Q: What does r²SCAN+rVV10 give for MoCr2O6 (P42/mnm, No. 136)?
A: The cell volume per atom is 10 Å^3/atom.

Task: estimate the r²SCAN result for CrFeMgO4 (P4122, No. 91).
Answer: ΔH_f -2.4 eV/atom

When MnAs (phase not stated) is measured, the density is 6.18 g/cm³ (hexagonal).
Task: estimate the r²SCAN result for MnAs (P6/mmm).
Answer: density 6.18 g/cm^3, energy relative to the most stable decomposition products 275 meV atom⁻¹, E_coh 3.22 eV/atom and DOS at E_F 0.42 per eV per atom

Q: What does r²SCAN give for ThSrO3 (Pnma, No. 62)?
A: The ε_elec from r2SCAN is 3.84.

Q: What does r²SCAN+U give for Nb2MnO6 (P-31m, No. 162)?
A: The ΔH_f is -2.8 eV/atom.

Task: estimate the r²SCAN result for LaAuSn (P63mc).
Answer: cell volume per atom 27 Å^3/atom

Q: What does r²SCAN give for Rb2TlAlF6 (F-43m)?
A: The ε_elec from r2SCAN is 2.30.

Task: estimate the r²SCAN+U result for ReNiBiO6 (Pna21, No. 33).
Answer: cell volume per atom 12 Å^3/atom

Q: What does GGA-PBEsol give for W4CsO12 (F-43m, No. 216)?
A: The cell volume per atom is 16 Å^3/atom.

Q: What does a learned potential, harmonic, on a structure that the potential relaxed and DFT didn't give for MoSi2O9As (Ccc2, No. 37)?
A: The lowest zone-center optical phonon frequency (MLIP, imaginary shown as negative) is 40 cm-1, the highest Γ-point phonon frequency without LO-TO splitting (machine-learning potential) is 1182 cm-1, the lowest cell-doubling zone-boundary phonon frequency (MLIP, imaginary modes shown as negative) is 53 cm-1, the imaginary soft-mode frequency from an ML potential (most negative value, 0 if none) is 0 cm-1, the highest phonon frequency from a machine-learned interatomic potential is 1203 cm-1 and the ⟨ω_ph⟩ (ML potential) is 496 cm-1.

Q: What does r²SCAN give for Li3CuSe2 (Ibam)?
A: The magnetization M is 0.0 Bohr magnetons per atom.

Task: estimate the r²SCANh result for Ca6N3IBr2 (P-3m1, No. 164).
Answer: ΔH_f -1.6 eV/atom

Task: estimate the r²SCAN result for TiV4O5 (P-1).
Answer: cell volume per atom 10 Å^3/atom

Q: What does r²SCAN give for Al3BO6 (P-1, No. 2)?
A: The cell volume per atom is 8 Å^3/atom.

As measured, VCu3S4 (P-43m) has a density of 3.94 g/cm³ (sulvanite, calculated from cell, X-ray).
Task: estimate the r²SCAN+rVV10 result for sulvanite VCu3S4.
Answer: density 4.04 g/cm^3, energy relative to the most stable decomposition products -98 meV atom⁻¹ and E_coh 4.40 eV/atom

Task: estimate the r²SCAN result for TiFeBe4 (Cmmm).
Answer: cell volume per atom 10 Å^3/atom

In the lab, Ag2Te (P21/c) shows a band gap of 0.01 eV (absorption derived from THz-to-UV reflectivity).
Task: estimate the r²SCAN with spin-orbit coupling result for Ag2Te (P212121, No. 19).
Answer: r2SCAN+SOC band gap 0.09 eV

Q: What does GGA-PBE give for Fe2TmSi2 (I4/mmm, No. 139) (remark: 4f moments left out)?
A: The magnetization M is 0.0 Bohr magnetons per atom.

Q: What does r²SCAN+rVV10 give for BiCaCsCl6 (P312, No. 149)?
A: The cell volume per atom is 36 Å^3/atom.

Task: estimate the r²SCAN result for γ-FeLiO2 (I41/amd, No. 141).
Answer: cell volume per atom 9 Å^3/atom

Task: estimate the r²SCANh result for SnCdLu2O6 (Cm, No. 8).
Answer: calculated direct gap E_g^dir 3.47 eV and density 8.71 g/cm^3

Q: What does r²SCANh give for anti-La2O3-type Mg3N2?
A: The magnetization M is 0.0 Bohr magnetons per atom.

Q: What does GGA-PBEsol give for NbTlO3 (Ima2, No. 46)?
A: The ΔH_f is -2.2 eV/atom.

Q: What does HSE give for RbAu3S2 (P-3m1)?
A: The calculated energy gap is 2.6 eV.